DFT results

* BaSrSb (P4/nmm): SOGGA volume 38 Å³/atom
* ordered Ga0.25Al0.75As0.5Sb0.5 (P-4m2): SCAN+rVV10 volume 26 Å³/atom
* Sr6ZrO8 (Fm-3m), at 4 GPa: SCAN+rVV10 volume 17 Å³/atom
* HfGaSb (P4/nmm): PET-OMat-S (machine-learned potential) volume 22 Å³/atom
* NbMoGe2Si2 (Amm2): HSE03 volume 15 Å³/atom
* TiV2Au (F-43m): SevenNet-0 (machine-learned potential) volume 15 Å³/atom
* InGaAl2N4 (R-3m), -1% biaxial strain in the (0001) plane: PET-OMat-S (machine-learned potential) volume 10 Å³/atom
* chalcopyrite BeSiN2 (I-42d): DFT-LDA volume 8 Å³/atom; vs experiment: BeSiN2 (Pna21): volume = 8.36 Å³/atom (diffraction)
* Hf2BTe (R-3m): WC volume 19 Å³/atom
* Au2InSn3 (P-4m2): r2SCAN meta-GGA volume 25 Å³/atom
* antiperovskite Sr3SnO (Pm-3m), biaxially strained by +1.2% in the (001) plane: GGA-PBEsol volume 27 Å³/atom
* CsNaZnS2 (I-4m2): HSE06 hybrid DFT volume 26 Å³/atom
* ZnAl2O4 spinel (Fd-3m), -2% biaxial strain in the (110) plane: rigid-ion Morse (force field) volume 9 Å³/atom; vs experiment: unstrained ZnAl2O4 (Fd-3m): volume = 9.44 Å³/atom (diffraction)
* alpha-KrF2: HSE06+D3 volume 20 Å³/atom
* Ti2Rh (I4/mmm), biaxially strained by -3.6% in the (001) plane: HSE06 hybrid DFT volume 15 Å³/atom
* InSnCrF6 (P3): rVV10 volume 16 Å³/atom